## Ta₅Nb₃Ru [Imm2, #44]
PET-OMat-S (machine-learned potential) results
V/N: 17.7 Å³ per atom

## Sc3Au2Zn4 [C2/m]
r2SCAN+SOC results
V/N: 17.5 Å³ per atom

## cubic sodium niobate
SevenNet-l3i5+D3(BJ) (machine-learned potential) results
V/N: 12.7 Å³ per atom
experiment: volume 12.24 Å³/atom (diffraction)

## InGaAl₄As₆ [Cm, #8]
GGA-PBEsol results
V/N: 23.7 Å³ per atom